At the PBEsol level, Pt2GaSi (space group P21/m) shows a lattice constant a of 5.576 Å, a lattice constant b of 3.518 Å, a lattice constant c of 6.224 Å, a density of 13.28 g/cm³, a mean distance to the nearest neighbour of 2.445 Å and a β of the conventional cell of 90.23 °.
At the rigid-ion Morse (force field) level, lithium trisilicate (space group #57) (uniaxial strain ∥ [100]: +0.8%) shows an energy relative to the unstrained cell of 0.183 meV/atom and a uniaxial stress, positive in tension of 0.600 GPa.
At the r2SCAN level, Mo4WNb5 (space group #123) shows a lowest optical phonon at the zone centre (negative if imaginary) of 45.67 cm⁻¹.
According to LDA, InAuO2 (space group #166) (in the AgInO2 lattice) has a density of states within about 0.2 eV of the Fermi level of 0.159 states/eV per atom and a mean Fermi velocity of 2.023 10⁵ m/s.
According to r2SCAN, FeScGe (space group #139) (↑↓↑↓ spin stacking of (100) planes) has a density of states within about 0.4 eV of the Fermi level of 0.608 states/eV per atom, a largest spin moment on one atom of 1.769 μB and an energy relative to the ferromagnetic start of 223.3 meV per Fe atom. In experiments on FeScGe (P-62m), the ordered moment is 0.53 μB (for Fe, at 4 K, by neutron diffraction, on a single crystal).
At the PBEsol level, HfSn3S3Se5 (space group #156) (under biaxial strain of +2% in the (0001) plane) shows a median energy of the optical transitions of 3.938 eV.
At the PET-OMAD-S (machine-learned potential) level, TlGeTe3 (space group #162) (remark: doubtful: it includes the strain energy of another functional's geometry) shows an energy of formation of 0.00 eV per atom.
According to r2SCAN, Nb2SrBa3O9 (space group #164) (under +2.25% shear between [0001] and [11-20]) has an energy relative to the unstrained cell of 1.514 meV/atom and a shear stress of 1.354 GPa.
According to PBEsol+SOC, Sn2TiMnY (space group #119) (remark: doubtful) has a net moment of 0.29 μB per atom.
According to HSE06, K4CuAgSbBi (space group Cm) has a computed band gap of 1.55 eV.
At the PBEsol level, MoHf7 (space group #123) (in the Ta7Mo lattice) shows a density of states within about 0.2 eV of the Fermi level of 1.246 states/eV per atom.
According to PBEsol+SOC, NiVSi (space group #189) (remark: not the ground state; doubtful: it includes the strain energy of another functional's geometry) has an energy relative to the Pnma structure of 49.56 meV/atom.
At the BEEF-vdW level, WTe3 (space group #63) (under +5.4% shear between [001] and [100]) shows a density of states within about 0.2 eV of the Fermi level of 0.409 states/eV per atom, an energy relative to the unstrained cell of 12.87 meV/atom and a shear stress of 2.801 GPa.
At the HSE06 level, BiLuC3N6 (space group #146) shows a lattice constant a of 6.476 Å, a lattice constant c of 14.94 Å, a density of 4.626 g/cm³, a mean distance to the nearest neighbour of 1.410 Å, a shortest distance from N to its first shell of neighbours of 1.204 Å and a longest distance from N to its first shell of neighbours of 1.240 Å.
According to MACE-MPA-0 (machine-learned potential), Ni7Fe5 (space group #65) has a shear modulus (Hill average) of 75.66 GPa, a Young's modulus (Hill average) of 198.6 GPa, a Poisson's ratio (Hill average) of 0.312, a longitudinal speed of sound in a polycrystal of 5.753 km/s, a transverse speed of sound in a polycrystal of 3.005 km/s and an elastic Debye temperature of 444.7 K.
According to HSE06, Rb2TaNbO6 (space group Imm2) has a density of 6.643 g/cm³, a mean distance to the nearest neighbour of 2.079 Å, a lattice constant a of 5.809 Å, a lattice constant b of 7.967 Å, a lattice constant c of 5.842 Å and a mean distance from the Rb site to its 12 nearest neighbours of 2.883 Å.